DFT results

formula  space group  system  lab value  method  remark  result
orthorhombic Rb2MnGe2O6  C222_1  -  -  PBE+U  -  largest spin moment on one atom 4.570 μB
cubic stannous sulfide  Fm-3m  same cell size and shape as SnSe  SnS (Pnma): bulk modulus 36.6 GPa (synchrotron powder XRD under pressure)  MACE-MPA-0 (machine-learned potential)  -  bulk modulus 36 GPa
tetragonal NbWCr2N2  P4mm  -  -  PBEsol  -  calculated band gap 0.00 eV
tetragonal BaSrTiSnO6  I-4  -  -  SevenNet-l3i5 (machine-learned potential)  -  elastic constant C44 75.13 GPa; Poisson's ratio (Hill average) 0.274; longitudinal speed of sound in a polycrystal 6.557 km/s; transverse speed of sound in a polycrystal 3.659 km/s; elastic Debye temperature 509.7 K
MgPbO2  P4mm  -  -  rev-vdW-DF2  -  calculated smallest direct gap 2.089 eV
germanous oxide  -  ultrathin sheet  -  HSE06  -  calculated smallest direct gap 3.601 eV
cubic CdZn3Te4  P-43m  -  -  PBEsol  -  volume 29.5 Å³/atom
monoclinic Cs2Mn3O4  C2/c  -  -  r2SCAN  -  largest spin moment on one atom 4.390 μB
hexagonal KSr2AsI2  P-6m2  -  -  PBEsol  -  mean electron mass 0.22 m_e
monoclinic MgCd2ZnO4  Pm  +0.8% equibiaxial strain in (100)  -  MACE-MPA-0 (machine-learned potential)  -  energy relative to the unstrained cell 0.710 meV/atom; mean in-plane stress, positive in tension 0.971 GPa
ilmenite-type cadmium metastannate  -  -  -  PBEsol  -  energy relative to the C2/m structure -96.35 meV/atom
W2MoSi6  C222  -0.5% uniaxial strain along [001]  -  PBEsol  -  lowest optical phonon at the zone centre (negative if imaginary) 156.4 cm⁻¹
Cd3PBi  Cmme  -  -  SevenNet-0 (machine-learned potential)  doubtful: it relaxed to a cell whose proportions differ from the given one's by over 8%  volume 26.9 Å³/atom
orthorhombic InAuO  Cmme  -  -  PBEsol  -  density of states within about 0.4 eV of the Fermi level 0.133 states/eV per atom
Co3Al2GeO8  Imm2  -2.25% uniaxial strain along [100], other dimensions held  -  PBEsol  -  density of states within about 0.4 eV of the Fermi level 0.417 states/eV per atom; spin polarisation near the Fermi level 4.39 %; largest spin moment on one atom 2.177 μB; energy relative to the unstrained cell 3.957 meV/atom; uniaxial stress, positive in tension -6.385 GPa
tetragonal caesium silver antimony iodide  P4/mmm  +3.6% equibiaxial strain in (100)  -  LAK  doubtful  energy relative to the unstrained cell 9.814 meV/atom
hexagonal gallium monophosphide  P6_3mc  same cell size and shape as InP  unstrained GaP (F-43m): shear modulus 56.5 GPa, Young's modulus 139 GPa (polycrystal, 298 K)  GFN1-xTB (tight binding)  -  shear modulus (Hill average) 28.60 GPa; Young's modulus (Hill average) 64.74 GPa; elastic constant C11 71.35 GPa; elastic constant C12 11.79 GPa; elastic constant C13 7.17 GPa; elastic constant C33 69.04 GPa
monoclinic SnSi3Ge4  Cm  +1.5% equibiaxial strain in (100)  -  PBEsol  -  density of states within about 0.2 eV of the Fermi level 0.051 states/eV per atom; energy relative to the unstrained cell 5.051 meV/atom; mean in-plane stress, positive in tension 2.362 GPa
tetragonal ZnTiCo6C2  P4/mmm  -  -  PBEsol  doubtful  density of states within about 0.2 eV of the Fermi level 0.407 states/eV per atom
tetragonal SnSi2  I-4m2  -2.25% equibiaxial strain in (001)  -  GFN1-xTB (tight binding)  -  volume 24.6 Å³/atom
trigonal Hg2Zn2Se2TeS  P3m1  -  -  PBEsol  -  lowest optical phonon at the zone centre (negative if imaginary) 19.54 cm⁻¹
HfSiO4  P21  -2% biaxial strain in the (001) plane  -  PBEsol  -  mean electron mass 0.65 m_e
fluorite-type lutetium dihydride  -  -  -  LDA  -  bulk modulus 105 GPa
monoclinic Cd3SeTe2  C2  +3% equibiaxial strain in (001)  -  PBEsol  -  longest distance from Te to its first shell of neighbours 2.853 Å; strain normal to the (001) plane -3.276 %